Calculated properties

formula  space group  system  method  average volume per atom [A^3/atom]  expt.
gamma-GaSe  -  (0001) biaxial strain, ε = +1%  PET-OMAD-S+D3(BJ) (machine-learned potential)  23.2  unstrained GaSe (P63/mmc): volume = 24.13 Å³/atom (diffraction)
Ho2CoGe2  C2/m  -  DFT-PBE  19.6  -
CsAsTe2  P4/mbm, tetragonal  -  DFT-r2SCAN  39.2  -
AuAg2In2  Aea2  -  DFT-PBEsol  20.6  -
scheelite-type AgTcO4  -  uniaxially strained by +2% along [001]  PET-OMAD-S (machine-learned potential)  13.1  unstrained AgTcO4 (I41/a): volume = 13.84 Å³/atom (100 K, diffraction)
ordered InP0.375As0.625  Pm, monoclinic  Pm ordering, 46% unlike pairs  GFN1-xTB (tight binding)  27.5  -
La3MnBr3  Pm-3m  spins alternating (001) planes  DFT-PBE  32.5  -
Mg10AlBi  C2, monoclinic  -  PBE+D3(BJ)  21.8  -
VSi  Cmmm, orthorhombic  -  PET-OMat-S (machine-learned potential)  13.0  -
ReMn5Pt2  P4/mmm, tetragonal  (001) biaxial strain, ε = +3%  DFT-PBE  13.7  -
Ti3MoN2  Imm2  -3% biaxial strain in the (100) plane  MACE-MPA-0 (machine-learned potential)  12.1  -
Ni3PdSi4  Pm, monoclinic  uniaxially strained by -1.2% along [010]  MACE-MPA-0 (machine-learned potential)  12.7  -
zinc-blende InSb  F-43m, cubic  -  PET-OMat-S (machine-learned potential)  36.5  volume = 33.85 Å³/atom (diffraction)
Nb  Im-3m  -  SevenNet-0 (machine-learned potential)  18.3  volume = 18.56 Å³/atom (diffraction)
Pr2MnGe2  P4/mbm, tetragonal  -  DFT-PBE  23.9  -
Y2ScNbO7  Cm, monoclinic  -  PET-OMAD-S (machine-learned potential)  15.6  -